| Formula | Symmetry | Case | Method | Remark | Result | expt. |
|---|---|---|---|---|---|---|
| tetragonal LiYF4 | - | - | HSEsol | without LO-TO splitting | top zone-centre optical mode 465 cm^-1 | highest zone-centre phonon 447 cm⁻¹ (Raman) |
| NaCl-type AgF | - | - | PBEsol | - | long-wavelength transverse optical (TO) phonon frequency 189 cm^-1 | zone-centre TO phonon 5.1 THz (NaCl structure) |
| Zn2Te3O8 | C2/c | - | B3LYP | it relaxed far from the starting structure | volume per atom 17 Å^3/atom | volume 14.82 Å³/atom (diffraction) |
| cubic BaSnO3 | Pm-3m | - | rVV10 | - | compression modulus 136 GPa | bulk modulus 178 GPa (cubic perovskite, powder, high-pressure x-ray diffraction) |
| orthorhombic EuMnO3 | - | - | rev-vdW-DF2 | - | net spin moment 0.6 μB per atom | - |
| Tl2SeO4 | No. 62 | - | revTPSS | it relaxed far from the starting structure | second-order elastic constant C33 28.2 GPa; second-order elastic constant C44 5.3 GPa; second-order elastic constant C66 6.4 GPa | - |
| cubic Co3O4 | - | - | r2SCAN+rVV10 | - | local spin moment on Co 2.33 μB | ordered moment 3.26 μB (spinel, for Co, 4.2 K, Co2+ on tetrahedral A sites) |
| LiBaB9O15 | No. 167 | - | r2SCAN+rVV10 | - | energy required to separate the solid into free neutral atoms 6.70 eV per atom | - |
| Mg7Si4O14(OH)2 | C2 | on the r2SCAN structure | AFQMC | in a supercell of 29 atoms, carried to the infinite crystal by the RPA | volume per atom 9 Å^3/atom | Mg7Si4O14(OH)2 (Pmma): volume 9.28 Å³/atom (diffraction) |
| orthorhombic ZnSb | No. 61 | - | rVV10 | - | unit-cell edge length a 6.377 Å; unit cell dimension b 7.858 Å; unit cell dimension c 8.254 Å | a = 6.205, b = 7.746, c = 8.103 Å (orthorhombic ZnSb, 300 K, powder XRD, on the paper's own axes) |
| tetragonal KCuF3 | No. 140 | - | PBEsol | - | local spin moment on Cu 0.56 μB | ordered moment 0.49 μB (for Cu) |
| monoclinic EuPO4 | - | - | r2SCAN+D3 | - | formation energy from the elements -3.0 eV per atom | formation enthalpy -1870 kJ/mol (powder, 298 K, oxide melt solution calorimetry) |
| scheelite-type NaIO4 | - | - | r2SCAN | - | formation energy from the elements -0.7 eV per atom | formation enthalpy -429.28 kJ/mol (298 K) |
| C15 LaPt2 | No. 227 | - | HSE06 | - | unit-cell edge length a 7.804 Å | a = 7.781 Å (diffraction) |
| CsBa2SnS4Cl | P21/c | - | r2SCAN+D4 | - | unit-cell edge length a 10.005 Å; unit cell dimension b 8.862 Å; unit cell dimension c 12.604 Å; angle β between lattice vectors a and c 90.81 degrees | - |
| spinel CdFe2O4 | No. 227 | - | HSE06+D3 | - | volume per atom 12 Å^3/atom | - |